[PBE0] alpha-CTa2 [P-3m1, No. 164]: volume per atom = 13.7 A^3/atom [experiment: volume = 13.77 Å³/atom (293 K, diffraction)]